tetragonal W₃RuIr₂(101) surface in P4/mmm, #123, 5.4 Å slab by HSE06 -> theoretical band gap 0.00 eV
monoclinic ordered Cd₀.₈Zn₀.₂S₀.₆Se₀.₄ in Cm, #8 by HSE06 -> theoretical band gap 1.82 eV
orthorhombic Pd₃AgO₆ in Cmmm, #65 by PBEsol+DMFT -> theoretical band gap 0.00 eV
NiCuAl in Cmcm, (001) surface, 3.8 Å film by HSE06 -> theoretical band gap 0.00 eV
orthorhombic Ti₅Nb(010) surface in Amm2, #38, 8.2 Å slab by r2SCAN -> theoretical band gap 0.00 eV
LaCo2AsN in Cmcm, (100) surface, 3.7 Å film by HSEsol -> theoretical band gap 0.00 eV [experiment: bulk LaCo2AsN (Cmcm): band gap 0 eV (metallic, no gap)]
tetragonal WRh₂(101) surface in I4₁/amd, #141, 7.6 Å slab by HSE06 -> theoretical band gap 0.00 eV
molybdenum dioxide, thin film exposing the (111) face, ca. 8 Å thick, outermost oxygen exchanged for sulfur by PBEsol+DMFT -> theoretical band gap 0.27 eV
monoclinic ordered Sc₂Se₁.₅S₀.₅Te in Cm, #8 by TM -> theoretical band gap 0.33 eV
trigonal Mn₂GeI₆ in P3̄1m, #162, 2D form, 1 layer thick by LDA (remark: not the ground state) -> theoretical band gap 1.67 eV
trigonal Ta₄IrRuAl₆ in P3̄m1, #164 by PBEsol -> theoretical band gap 0.00 eV
monoclinic Hf₂TiTaS₂Te₅Se in Pm, #6 by HSE06+D3(BJ) -> theoretical band gap 0.00 eV
NaOsO3 in Pnma, (100) surface, 5.4 Å film by HSE06 -> theoretical band gap 0.00 eV [experiment: bulk NaOsO3 (Pnma): band gap 0.1 eV (extrapolated to 0 K, by optical conductivity)]
Ru4NiAl2Ge3 in Cm by HSE06 -> theoretical band gap 0.00 eV
ZrTiAs, (100) film, about 8 Å thick, with V for the outermost Ti by PBEsol -> theoretical band gap 0.00 eV
Li2AuSn2 in I41/amd, (001) surface, 9.8 Å film by PBEsol+D3 -> theoretical band gap 0.00 eV